First-principles data

chalcopyrite ZnGeAs₂ / HSE / calculated minimum direct band gap: 1.053 eV; vs measured: band gap 1.15 eV
tetragonal MgZnSSe (space group P-4m2, tetragonal) / N12 / calculated minimum direct band gap: 2.356 eV
cubic Sr₃AsBr₃ (space group Pm-3m, cubic) / DD-r²SCANH / calculated minimum direct band gap: 3.109 eV
GaSb-I, +0.75% shear deformation between [110] and [001] / PBE0 / calculated minimum direct band gap: 1.336 eV; vs measured: unstrained GaSb (zinc blende, F-43m): band gap 0.73 eV (300 K, direct)
Ag3PS4 (space group Pmn21), -1% biaxial strain in the (100) plane / HSE / calculated minimum direct band gap: 2.375 eV; vs measured: unstrained Ag3PS4 (Pmn21): optical gap 2.43 eV (at room temperature, by diffuse reflectance)
Fr2CuAgTiS4 (space group C222), -1% uniaxial strain along [010] / HSE / calculated minimum direct band gap: 3.183 eV
orthorhombic Rb₂Ag₂TiSe₄ (space group C222, orthorhombic) / GGA-PBEsol / calculated minimum direct band gap: 1.500 eV
chalcopyrite AgInTe₂ / DFT-LDA (remark: doubtful: the gap is so narrow that the bands may be crossed or inverted) / calculated minimum direct band gap: 0.058 eV; vs measured: smallest direct gap 1.12 eV (300 K, absorption)
trigonal Al₃AsSb₂ (space group P3m1, trigonal), at p = 0.5 GPa / TPSS / calculated minimum direct band gap: 0.623 eV
tetragonal InAl₂P₃ (space group I-4m2, tetragonal), -1% equibiaxial strain in (001) / HSE / calculated minimum direct band gap: 2.553 eV
trigonal Cs₂La₂SSe₃ (space group P3m1, trigonal), +1.5% biaxial (0001) strain at constant perpendicular cell length / BLYP / calculated minimum direct band gap: 2.674 eV
Sn3STe2 (space group Cm) / LC-ωPBE / calculated minimum direct band gap: 3.907 eV